formula  space group  system  experiment  functional  remark  result
cristobalite-type GeO₂  #92  gallium-on-germanium substitution, 12.5% Ga-doped  -  DFT-PBEsol  -  unit-cell parameter a 5.008 Å; lattice parameter c 7.138 Å; mean dopant–neighbour distance over the 4 closest atoms 1.836 Å; change in cell volume per atom 1.492 %
Cu2GeSe3  Cc  (010) surface, 17.9 Å film  -  PET-MAD-S 1.6 (machine-learned potential)  -  E_surf 0.41 J/m2
Sb2SSeTe  P21/m  sheet, 1 layer  -  DFT-HSE06  -  E_vac − E_VBM 5.40 eV
GdPd₂P₂ (gadolinium palladium phosphide)  #139  (100) surface plane, thickness t = 6.2 Å  -  DFT-r2SCAN  -  total magnetic moment per atom 1.50 Bohr magnetons per atom
monoclinic Bi₂Pd  -  -  -  DFT-PBE  -  shortest interatomic distance 2.883 Å
CoAg3Al6  P3m1  -  -  DFT-PBE  -  unit-cell parameter a 4.304 Å; lattice parameter c 10.48 Å
Ba₃S₂Se  #187  lanthanum-on-barium substitution (next to 3 S and 3 Se), 8.33% La-doped  -  DFT-PBEsol  -  calculated max. energy gap near E_F 1.827 eV; calculated HOMO-LUMO energy gap ΔE_HL 0.000 eV
ZrF₂ (zirconium fluoride)  -  2D sheet  -  DFT-PBE  -  highest zone-center phonon frequency of the computed cell 501.1 cm⁻¹
ordered ZnS₀.₄Se₀.₆(100) surface  #119  thickness t = 8.0 Å  -  PET-OMAD-S (machine-learned potential)  -  E_surf 0.42 J/m2
TiTaCo₂Si₂ (titanium tantalum cobalt silicide)  #31  -  -  DFT-PBE  -  electronic DOS in a window of about ±0.4 eV centered on the Fermi energy 0.639 states/eV per atom
Ge₅C₃(010) surface  #8  thickness t = 6.7 Å  -  rev-vdW-DF2  -  E_vac − E_VBM 4.66 eV
HgTe  F-43m  (110) surface, 11.7 Å film  HgTe (F-43m): electron affinity 5.5 eV  DFT-PBEsol  -  electron affinity χ 4.63 eV
ordered GaTe₀.₅S₀.₅  #160  -  -  r2SCAN+D3(BJ)  -  orientationally averaged effective hole mass (harmonic average) 0.425 m_e
zinc blende HgSe(110) surface  #216  thickness t = 19.9 Å  -  PBE+D3(BJ)  doubtful: it includes the strain energy of another functional's geometry  E_surf 0.35 J/m2
TiSiC₂(11-20) surface  #186  thickness t = 4.8 Å  -  DFT-PBE  -  E_surf 1.95 J/m2
In₂SbBi(010) surface  #11  thickness t = 9.7 Å  -  SCAN  doubtful  electronic DOS in a window of about ±0.2 eV centered on the Fermi energy 0.320 states/eV per atom
hawleyite (CdS)  -  (110) surface plane, thickness t = 10.4 Å  CdS (phase not stated): ionisation energy 6.7 eV (single crystal, (110) face, 1x1 surface)  DFT-PBEsol  -  E_vac − E_VBM 5.95 eV
ordered W₀.₅Mo₀.₅N(100) surface  #44  thickness t = 7.1 Å  -  MACE-MPA-0 (machine-learned potential)  -  E_surf 2.13 J/m2
TiSe (titanium selenide)  #62  -  a = 6.462, b = 3.494, c = 6.222 Å (X-ray diffraction, on the paper's own axes)  DFT-PBEsol  -  unit-cell parameter a 6.402 Å; cell parameter along the b axis 3.409 Å; lattice parameter c 6.176 Å; calculated density 6.251 g/cc; mean nearest-neighbour (NN) spacing 2.514 Å; shortest interatomic distance 2.514 Å
ordered Sn₀.₅Si₀.₅C(11-20) surface  #160  thickness t = 6.7 Å  -  DFT-PBE  -  electron affinity χ 4.53 eV
CuAg₃Br₄ (copper silver bromide)  #215  -  -  GFN1-xTB (tight binding)  -  polycrystalline longitudinal elastic wave velocity v_l 3.161 km/s; polycrystalline transverse sound velocity 1.145 km/s; θ_D from elastic constants 125.0 K
Hf3As2S3  P-62m  (10-10) surface, 6.2 Å film  -  PW91  -  electron affinity χ 3.25 eV
NbSbO₅  #36  -  -  DFT-PBEsol  -  heat of formation -1.94 eV per atom
MnP-type NiSi(100) surface  #62  thickness t = 10.4 Å  -  DFT (LDA)  -  electronic DOS in a window of about ±0.2 eV centered on the Fermi energy 0.400 states/eV per atom
jadeite (NaAlSi₂O₆)  -  -  a = 9.428, b = 8.565, c = 5.226 Å (single crystal, single-crystal X-ray diffraction, on the paper's own axes), density 3.34 g/cm³ (jadeite, specific gravity)  DFT-PBEsol  -  unit-cell parameter a 9.468 Å; cell parameter along the b axis 8.590 Å; lattice parameter c 5.244 Å; calculated density 3.302 g/cc; mean nearest-neighbour (NN) spacing 1.722 Å; interaxial angle β in the conventional cell 107.6 °
InNbSi₂ (indium niobium silicide)  #160  (11-20) surface plane, thickness t = 6.9 Å  -  DFT-PBEsol  -  work function φ 4.56 eV
YNbO₄ (yttrium niobium oxide)  #13  -  -  DFT-PBE  -  effective mass of electrons 1.94 m_e
ordered RuGe₀.₅Si₀.₅  #4  -  -  DFT-PBE  -  shortest interatomic distance 2.408 Å
CoCuSi2  Pmn21  -  -  DFT-PBE  -  electronic DOS in a window of about ±0.2 eV centered on the Fermi energy 0.351 states/eV per atom
ScGeBiTe4  R3m  sheet, 1 layer  -  rev-vdW-DF2  -  cleavage energy 0.38 J/m2
ordered CdSe₀.₅Te₀.₅(11-20) surface  #156  thickness t = 6.8 Å  -  DFT-PBE  -  electron affinity χ 3.95 eV
RuCuAl₄ intermetallic  #166  neutral vacancy on the copper sublattice, 24-atom host supercell, chemical potentials taken from the elemental phases  -  PET-MAD-S 1.6 (machine-learned potential)  -  E_form 1.27 eV